{"formula": "CoCuAu8", "sg": "Cmmm", "xc": "r²SCAN", "remark": "not the ground state", "V/N [Å^3/atom]": 16}
{"formula": "Li2TaNb5O16", "sg": "P1", "xc": "GGA-PBEsol", "V/N [Å^3/atom]": 11}
{"formula": "InGaPSb", "sg": "R3m", "case": "+2.4% [0001] uniaxial strain", "xc": "HSE", "V/N [Å^3/atom]": 28}
{"formula": "Ti2SSe3", "sg": "Pm", "case": "+3% uniaxial strain along [100]", "xc": "BEEF-vdW", "V/N [Å^3/atom]": 24}
{"formula": "Be2Br3I", "sg": "P1", "xc": "DFT-LDA", "V/N [Å^3/atom]": 27}
{"formula": "Ca2ZnSSe2", "sg": "Cmc2_1", "xc": "GGA-PBEsol", "V/N [Å^3/atom]": 27}
{"formula": "Ti3Os", "sg": "Immm", "xc": "GGA-PBEsol", "V/N [Å^3/atom]": 15}
{"formula": "BeMg3S4", "sg": "P-43m", "xc": "r2SCAN+D4", "V/N [Å^3/atom]": 20}
{"formula": "Ca2ScS3", "sg": "P-3m1", "xc": "PET-OMat-S (machine-learned potential)", "V/N [Å^3/atom]": 21}
{"formula": "InPS4", "sg": "I222", "xc": "rev-vdW-DF2", "V/N [Å^3/atom]": 26, "expt.": "InPS4 (I-4): volume = 23.87 Å³/atom (diffraction)"}
{"formula": "Ga3AlN2P2", "sg": "P3m1", "xc": "r²SCAN", "V/N [Å^3/atom]": 16}
{"formula": "Ag2CuSbTe4", "sg": "I-42m", "case": "-1% uniaxial strain along [100]", "xc": "HSE", "V/N [Å^3/atom]": 32}
{"formula": "AgTeF6", "sg": "Fm-3m", "xc": "SevenNet-0 (machine-learned potential)", "V/N [Å^3/atom]": 21}
{"formula": "Hf3Ru2Co", "sg": "P4/mmm", "xc": "r2SCAN+rVV10", "V/N [Å^3/atom]": 16}
{"formula": "MgCdGe2As4", "sg": "I-4", "xc": "HSE", "V/N [Å^3/atom]": 25}
{"formula": "Ba2SnGe", "sg": "C2", "xc": "HSE", "V/N [Å^3/atom]": 37}
{"formula": "CdHg4SSe4", "sg": "Imm2", "xc": "GGA-PBEsol", "V/N [Å^3/atom]": 28}
{"formula": "ZnLa2", "sg": "Cmcm", "xc": "HSEsol", "V/N [Å^3/atom]": 30}
{"formula": "RuSn", "sg": "P63/mmc", "xc": "r²SCAN", "V/N [Å^3/atom]": 20}
{"formula": "SrZn2Ge2", "sg": "C2/m", "xc": "GGA-PBEsol", "V/N [Å^3/atom]": 20}
{"formula": "MgHf3N", "sg": "Pm-3m", "xc": "PET-OMAD-S (machine-learned potential)", "V/N [Å^3/atom]": 17}
{"formula": "SrNiSiN", "sg": "P4/nmm", "xc": "SevenNet-0 (machine-learned potential)", "remark": "doubtful: it relaxed to a cell whose proportions differ from the given one's by over 8%", "V/N [Å^3/atom]": 16}
{"formula": "rock-salt InSb", "sg": "Fm-3m", "xc": "GGA-PBEsol", "V/N [Å^3/atom]": 27, "expt.": "InSb (F-43m): volume = 33.98 Å³/atom (diffraction)"}
{"formula": "MgCd2HgSe4", "sg": "Amm2", "xc": "PET-OMat-S+D3(BJ) (machine-learned potential)", "V/N [Å^3/atom]": 28}
{"formula": "Rb2CaMgAs2", "sg": "P-4m2", "xc": "SOGGA", "V/N [Å^3/atom]": 31}
{"formula": "TiCu2Sb", "sg": "P4/mmm", "xc": "r2SCAN+SOC", "V/N [Å^3/atom]": 15}
{"formula": "Hf3Se4Te2", "sg": "C2/m", "xc": "HSE06+D3(BJ)", "V/N [Å^3/atom]": 25}
{"formula": "Ti6InGa", "sg": "P-6m2", "xc": "GGA-PBEsol", "V/N [Å^3/atom]": 17}
{"formula": "Be2Pb2P3Sb", "sg": "C2", "xc": "r²SCAN", "V/N [Å^3/atom]": 23}
{"formula": "MgSb2C2", "sg": "P-3m1", "xc": "GGA-PBEsol", "remark": "doubtful: it relaxed to a cell whose proportions differ from the given one's by over 8%", "V/N [Å^3/atom]": 17}
{"formula": "Hf3Mo2Pd", "sg": "P4/mmm", "xc": "GGA-PBEsol", "V/N [Å^3/atom]": 18}
{"formula": "Ru3Pt2Ni", "sg": "P4/mmm", "case": "(100) biaxial strain, ε = +1.5%", "xc": "DFT-LDA", "V/N [Å^3/atom]": 13}